MgO (magnesia), two-dimensional (2D) nanosheet
functional: HSE06 hybrid DFT
theoretical band gap: 4.28 eV

W₃MoS₄Se₄ in Pmm2, no. 25, +2% biaxial strain in the (010) plane
functional: PBE+D3(BJ)
theoretical smallest direct gap: 0.823 eV

TiWAl₆ in C2/m, no. 12, +3% uniaxial strain along [010], other dimensions held
functional: WC
density of states within about 0.2 eV of the Fermi level: 0.362 states/eV per atom

antifluorite dipotassium oxide, -1.6% uniaxial strain along [111]
functional: TPSS
theoretical smallest direct gap: 2.770 eV

HfGe₂TiO₈ in C2/m, no. 12, on the lattice of HfZr2TiO8
functional: r2SCAN0
theoretical smallest direct gap: 3.412 eV

K₃LiMn₂F₈ in P-3m1, no. 164
functional: PBE+U
largest spin moment on one atom: 4.610 μB

zinc-blende gallium(III) nitride
functional: PBEsol+D3
theoretical smallest direct gap: 1.646 eV
experimental value: band gap = 3.3 eV (zincblende, 0 K, direct)

antifluorite K2PtCl6 in Fm-3m
functional: DFT (PBE)
theoretical band gap: 1.78 eV

ZrTiGe₂ in Pmma, no. 51, +1.5% shear strain between [010] and [001]
functional: PET-OMat-S (machine-learned potential)
energy relative to the unstrained cell: 0.192 meV/atom
shear stress: 0.228 GPa

NaCl-type sodium bromide
functional: r2SCAN meta-GGA
theoretical band gap: 5.03 eV
experimental value: band gap = 7.5 eV (rock-salt, approximate)

CdI2-type hafnium diselenide
functional: vdW-DF-C09
remark: without LO-TO splitting
highest zone-center phonon frequency: 219 cm-1

alpha-cobalt(II) sulfate, -2.4% biaxial strain in the (100) plane
functional: r2SCAN meta-GGA
lattice constant a: 5.264 Å
lattice constant b: 7.671 Å
lattice constant c: 6.343 Å
density: 4.019 g/cm³
mean distance to the nearest neighbour: 1.557 Å
shortest distance from S to its first shell of neighbours: 1.458 Å
experimental value: CoSO4 (Cmcm): a = 5.198 Å (298 K, powder X-ray diffraction, on the paper's own axes); unstrained CoSO4 (α, Cmcm): density = 3.86 g/cm³ (298 K, crystallographic)

CoSn in Pm-3m, no. 221
functional: WC
net magnetic moment: 0.29 μB/atom

Al₂PAs in P3m1, no. 156
functional: DFT (PBEsol)
bulk modulus: 79 GPa

cubic lead hafnate in Pm-3m, no. 221, at 2 GPa
functional: CHGNet 0.3.0 (machine-learned potential)
volume: 14.2 Å³/atom
experimental value: PbHfO3 (Pbam) at ambient pressure: volume = 14.10 Å³/atom (100 K, diffraction)

Al8C3Ge3 in C2/m
functional: PET-OMat-S (machine-learned potential)
volume: 16.3 Å³/atom

ZrTi₅N₆ in C2/m, no. 12
functional: r2SCAN+rVV10
volume: 9.9 Å³/atom

VBr₃ (vanadium(III) bromide), two-dimensional (2D) nanosheet
functional: DFT (PBEsol)
work function: 5.48 eV

GaAl2N3 in Cmc21
functional: RPBE
theoretical band gap: 3.33 eV
experimental value: GaAl2N3 (alloy, P63mc): band gap = 4.87 eV (film, optical transmittance and reflectance)

MoPtS₄ in P-3m1, no. 164, -1% uniaxial strain along [0001]
functional: PBE+D3(BJ)
density of states within about 0.4 eV of the Fermi level: 0.356 states/eV per atom
energy relative to the unstrained cell: 0.378 meV/atom
uniaxial stress, positive in tension: -0.594 GPa

SmO in Fm-3m, no. 225, at 3 GPa
functional: DFT (PBEsol)
net magnetic moment: 2.92 μB/atom

ZrN (zirconium mononitride) in P6₃/mmc, no. 194, -1.5% biaxial strain in the (0001) plane
functional: r2SCAN meta-GGA
density of states within about 0.2 eV of the Fermi level: 0.276 states/eV per atom

PdIrSi₂ in P2₁/m, no. 11
functional: WC
density of states within about 0.2 eV of the Fermi level: 0.239 states/eV per atom

LuTaO₄ (lutetium tantalate) in P2₁, no. 4
functional: SevenNet-0+D3(BJ) (machine-learned potential)
remark: without LO-TO splitting
highest zone-center phonon frequency: 787 cm-1